r2SCAN gives K2Br3 (space group R-3c) a cell volume per atom of 36 Å^3/atom.
rigid-ion Morse (force field) predicts that ZrSn2TiO8 (space group I-4) has a cell volume per atom of 11 Å^3/atom.
PBEsol gives CaNb2O6 (space group P42/mnm) a cell volume per atom of 12 Å^3/atom. When CaNb2O6 (Pbcn) is measured, the volume is 12.41 Å³/atom (diffraction).
MACE-MPA-0 (machine-learned potential) predicts that Cd4Hg2SeTe5 (space group P3m1) (-2.4% biaxial strain in the (0001) plane) has a cell volume per atom of 35 Å^3/atom.
PET-OMAD-S+D3(BJ) (machine-learned potential) gives Ga8N5P3 (space group P3m1) (+3% biaxial strain in the (0001) plane) a cell volume per atom of 15 Å^3/atom.
PBE predicts that SiSn (space group P-3m1) has a cell volume per atom of 28 Å^3/atom.
rigid-ion Morse (force field) gives GeSiO4 (space group Cmmm) (at 1.5 GPa) a cell volume per atom of 9 Å^3/atom.
PBE gives Sr2RhO2S2 (space group Imm2) a cell volume per atom of 19 Å^3/atom.
r2SCAN predicts that HfZrO4 (space group Pc) (-0.5% uniaxial deformation along [100]) has a cell volume per atom of 12 Å^3/atom.
PBE gives AlB5N6 (space group P3m1) a cell volume per atom of 7 Å^3/atom.
PBE gives In4Ga2P3As3 (space group Cm) (biaxial ε_∥ = -1.5%, (001) plane) a cell volume per atom of 26 Å^3/atom.
PBEsol predicts that Zr5Al2C3 (space group R-3m) (-1.6% uniaxial deformation along [0001]) has a cell volume per atom of 16 Å^3/atom.
PET-MAD-S 1.6 (machine-learned potential) predicts that Ga2AlBN4 (space group Cm) has a cell volume per atom of 10 Å^3/atom.
GFN1-xTB (tight binding) predicts that diamond-cubic Ge (space group Fd-3m) has a cell volume per atom of 24 Å^3/atom. When Ge (Fd-3m) is measured, the volume is 22.63 Å³/atom (diffraction).
MACE-MPA-0 (machine-learned potential) gives h-MgO (space group P63/mmc) a cell volume per atom of 11 Å^3/atom. Measurements on MgO (Fm-3m) find a volume of 9.34 Å³/atom (296 K, diffraction).
MACE-MPA-0 (machine-learned potential) gives LaTaO4 (space group Cmc21) (-2.4% biaxial strain in the (001) plane) a cell volume per atom of 14 Å^3/atom. Experiment gives unstrained LaTaO4 (Cmc21) a volume of 13.63 Å³/atom (diffraction).